First-principles data

PBE+U predicts that Nb2NiMg2O8 in C2/c has an average volume per atom of 11.4 Å³ per atom.

PBE gives Al3Ga2ScN6 in P3m1 a θD from elastic constants of 673.3 K.

In experiments on MoSSe (Janus 2H-type monolayer, P3m1), the highest zone-centre phonon is 444 cm⁻¹ (monolayer, 10 K, Raman). MACE-MPA-0+D3(BJ) (machine-learned potential) gives MoSSe in P-3m1 (ε_biax = -4.5% in the (0001) plane) (remark: without LO-TO splitting) a top zone-centre optical mode of 446 1/cm.

PBE predicts that Ga3Ni12Hf in P4/mmm (ε_biax = +2% in the (001) plane) (remark: doubtful) has a density of electronic states g(E) within roughly 0.4 eV on either side of the Fermi level of 0.773 states/eV per atom.